Calculations on InPdCu (C2/m) (using the PtPdIn cell parameters) with LDA yield an electronic density of states near the Fermi level (within about 0.2 eV) of 0.393 states/eV per atom.
With HISS, we obtain for Hf2CoP (Amm2) an electronic density of states near the Fermi level (within about 0.2 eV) of 0.608 states/eV per atom and a ⟨v_F⟩ of 3.511 10⁵ m/s.
Measurements on Bi2Mn2Ca (P-3m1) find an ordered moment of 3.85 μB (for Mn, at 5 K, by neutron diffraction, on a powder). Calculations on Bi₂Mn₂Ca (P2₁/m) with PBEsol (remark: not the ground state) yield an electronic density of states near the Fermi level (within about 0.2 eV) of 0.659 states/eV per atom, a spin polarization near E_F of -18.21 % and a maximum site-projected spin moment of 3.483 μB.
With PBEsol, we obtain for GaCdBa (P6₃/mmc) (using the BaCdSn cell parameters) an electronic density of states near the Fermi level (within about 0.2 eV) of 1.183 states/eV per atom.
With HSE06, we obtain for Mo2AsP (Imm2) (on the lattice of Ta2AsP) an electronic density of states near the Fermi level (within about 0.2 eV) of 0.499 states/eV per atom and a ⟨v_F⟩ of 4.445 10⁵ m/s.
With OFR2, we obtain for Al₂GaInN₃P (Pm) an electronic density of states near the Fermi level (within about 0.2 eV) of 0.052 states/eV per atom.
Calculations on Zr₂B (R3̄m) with r²SCAN yield an electronic density of states near the Fermi level (within about 0.2 eV) of 0.542 states/eV per atom.
Calculations on BaGa5 (P6/mmm) with LDA yield an electronic density of states near the Fermi level (within about 0.2 eV) of 0.464 states/eV per atom.
Calculations on L12 Pt₃Zn (Pm3̄m) (using the CoPt₃ cell parameters) with r²SCAN+SOC (remark: doubtful) yield an electronic density of states near the Fermi level (within about 0.2 eV) of 0.858 states/eV per atom.
Calculations on GaCdZr₄ (I422) (uniaxially strained by -1% along [110]) with OFR2 yield an electronic density of states near the Fermi level (within about 0.2 eV) of 1.202 states/eV per atom.
With rVV10, we obtain for Pt₂TiSe₄Te₂ (P3̄m1) (uniaxially strained by -2% along [112̄0]) an electronic density of states near the Fermi level (within about 0.2 eV) of 0.413 states/eV per atom, a spin polarization near E_F of 43.60 %, a maximum site-projected spin moment of 0.273 μB, a ΔE vs. the undeformed cell of 2.699 meV/atom and a σ (uniaxial, tension positive) of -1.818 GPa.
With r²SCAN, we obtain for Al₃Co₂Ni (P4/mmm) an electronic density of states near the Fermi level (within about 0.2 eV) of 0.558 states/eV per atom.
Calculations on Ga₄Ca (I4/mmm) with LDA yield an electronic density of states near the Fermi level (within about 0.2 eV) of 0.203 states/eV per atom.
Calculations on Al₂Ru₂Ge (P3̄m1) (using the Co₂Al₂Ge cell parameters) with LDA yield an electronic density of states near the Fermi level (within about 0.2 eV) of 0.449 states/eV per atom.
Calculations on Ga₂Ir₂La (I4/mmm) with r²SCAN yield an electronic density of states near the Fermi level (within about 0.2 eV) of 0.422 states/eV per atom, a polarization-averaged intraband plasma energy of 4.468 eV, a Drude ħω_p (ab-plane component) of 3.522 eV, a Drude plasma energy ħω_p along the c axis of 5.922 eV, a ρ_0λ averaged over transport directions of 15.62 10⁻¹⁶ Ω m² and a resistivity–mean free path product in the basal plane of 24.07 10⁻¹⁶ Ω m².
With r²SCAN+SOC, we obtain for AuGeAs₂ (C2/m) (+3% (100) biaxial strain, out-of-plane dimension fixed) an electronic density of states near the Fermi level (within about 0.2 eV) of 0.298 states/eV per atom, a ⟨v_F⟩ of 9.009 10⁵ m/s, a ΔE vs. the undeformed cell of 17.13 meV/atom and an average of the two in-plane principal stresses (tension taken as positive) of 4.192 GPa.
With r²SCAN+SOC, we obtain for TiPdAs (P-62m) an electronic density of states near the Fermi level (within about 0.2 eV) of 0.508 states/eV per atom, a maximum site-projected spin moment of 0.603 μB and a magnitude of the largest atomic orbital magnetic moment of 0.001 μB.
With LDA, we obtain for Ti3Ru (Immm) an electronic density of states near the Fermi level (within about 0.2 eV) of 1.144 states/eV per atom and a ⟨v_F⟩ of 2.631 10⁵ m/s.
Calculations on NiCuV (P6̄m2) with HISS yield an electronic density of states near the Fermi level (within about 0.2 eV) of 0.330 states/eV per atom and a ⟨v_F⟩ of 6.499 10⁵ m/s.
With LDA, we obtain for tetragonal molybdenum digermanide (uniaxially strained by -2.4% along [100]) an electronic density of states near the Fermi level (within about 0.2 eV) of 0.263 states/eV per atom, a ⟨v_F⟩ of 4.141 10⁵ m/s, a ΔE vs. the undeformed cell of 7.893 meV/atom and a σ (uniaxial, tension positive) of -7.207 GPa.
With LAK, we obtain for TiMo2TaSi4 (Pmm2) (+3% uniaxial strain along [010], other dimensions held) an electronic density of states near the Fermi level (within about 0.2 eV) of 0.415 states/eV per atom.
With r²SCAN, we obtain for ZnCdOS (P4/nmm) an electronic density of states near the Fermi level (within about 0.2 eV) of 0.201 states/eV per atom.
With HSE06, we obtain for Co3PtGeSi3 (R3) (on the lattice of Co3NiGeSi3) an electronic density of states near the Fermi level (within about 0.2 eV) of 0.309 states/eV per atom.
With LAK, we obtain for L12 Ni₃Ge (Pm3̄m) an electronic density of states near the Fermi level (within about 0.2 eV) of 0.639 states/eV per atom and a ⟨v_F⟩ of 1.478 10⁵ m/s.
Calculations on WSeTe (C2/m) (-3% biaxial strain in the (100) plane) with vdW-DF-cx yield an electronic density of states near the Fermi level (within about 0.2 eV) of 0.297 states/eV per atom, a ΔE vs. the undeformed cell of 26.75 meV/atom and an average of the two in-plane principal stresses (tension taken as positive) of -6.216 GPa.
With LDA, we obtain for Pd₃PtGe₂Si₂ (Amm2) an electronic density of states near the Fermi level (within about 0.2 eV) of 0.226 states/eV per atom.
With PBEsol, we obtain for dimanganese phosphide (I4/mcm) an electronic density of states near the Fermi level (within about 0.2 eV) of 1.193 states/eV per atom.
With r²SCAN, we obtain for BAl₃P₂Sb₂ (Cm) an electronic density of states near the Fermi level (within about 0.2 eV) of 0.050 states/eV per atom.
With r²SCAN, we obtain for Pt₂Ru₄MoTa (I4/mmm) an electronic density of states near the Fermi level (within about 0.2 eV) of 0.537 states/eV per atom.
With rMS-RPBEl, we obtain for TlSnSe3 (P-31m) an electronic density of states near the Fermi level (within about 0.2 eV) of 0.090 states/eV per atom.
Calculations on Sr2CaAu (Amm2) with r²SCAN yield an electronic density of states near the Fermi level (within about 0.2 eV) of 0.684 states/eV per atom, a ⟨v_F⟩ of 3.802 10⁵ m/s, a polarization-averaged intraband plasma energy of 2.848 eV and a ρ_0λ averaged over transport directions of 27.79 10⁻¹⁶ Ω m².
With HSE12s+SOC, we obtain for SnAuPdSc (F4̄3m) (using the ScPdCuSn cell parameters) an electronic density of states near the Fermi level (within about 0.2 eV) of 0.274 states/eV per atom and a ⟨v_F⟩ of 7.674 10⁵ m/s.